Simulation summary

formula & space group & theory & result & measured \\
\hline
Zr3Fe2Zn3 & P-62m & r2SCAN meta-GGA & width of hyperbolic range 0.00 eV; mean interband ε2 from 800 to 2500 nm 45 & - \\
gallium monosulfide & P$\bar{6}$m2 & r2SCAN+rVV10 shifted to the HSE06 gap & refractive index at 589 nm (across c) 2.64; refractive index at 589 nm (along c) 2.62 & GaS (P63/mmc): refractive index = 2.715 (at 633 nm); GaS (beta, hexagonal layered, P63/mmc): refractive index = 2.65 (single crystal, at 1000 nm, in the basal plane, 300 K, optical transmission and reflection) \\
Rb$_{3}$K$_{2}$TlF$_{6}$ & C2/m & r2SCAN meta-GGA & field gradient Vzz (K) 0.67 ×10²¹ V/m²; field gradient's asymmetry (K) 0.02; quadrupole coupling size (K) 0.977 MHz; highest NQR line (K) 0.488 MHz; field gradient Vzz (Tl) 2.55 ×10²¹ V/m²; field gradient's asymmetry (Tl) 0.54 & - \\
ScTiRh4Al2 & P4/mmm & r2SCAN meta-GGA & unscreened plasma energy of free electrons 3.58 eV; lowest plasmon 16.06 eV; sunlight absorbed by an opaque piece 51 %; daylight through a 10 nm film 33 %; width of hyperbolic range 0.00 eV; mean interband ε2 from 800 to 2500 nm 19 & - \\
TlLaO & P4/nmm & r2SCAN meta-GGA & electrons per atom (filled shells, Tl 6s) 1.5; band centre from the Fermi level (filled shells, Tl 6s) -6.14 eV; electrons per atom (filled shells, Tl 6p) 1.8; band centre from the Fermi level (filled shells, Tl 6p) -1.84 eV; electrons per atom (filled shells, La 5d) 1.3; band centre from the Fermi level (filled shells, La 5d) -4.40 eV & - \\
Sc$_{3}$PtO & Cmcm & r2SCAN meta-GGA & mean Bader basin volume (Sc) 11.7 Å³; mean Bader basin volume (Pt) 33.1 Å³; mean Bader basin volume (O) 13.1 Å³ & - \\
Bi5Se8 & F-43m & r2SCAN+rVV10 & elastic constant (C11) 37.9 GPa; elastic constant (C12) 27.8 GPa; elastic constant (C44) 4.0 GPa & - \\
CoRhTe$_{4}$ & P2/m & r2SCAN+rVV10 & states at the Fermi level per eV per atom of its element (Co 3d) 0.60; states at the Fermi level per eV per atom of its element (Rh 4d) 0.30; states at the Fermi level per eV per atom of its element (Te 5s) 0.013; states at the Fermi level per eV per atom of its element (Te 5p) 0.47 & - \\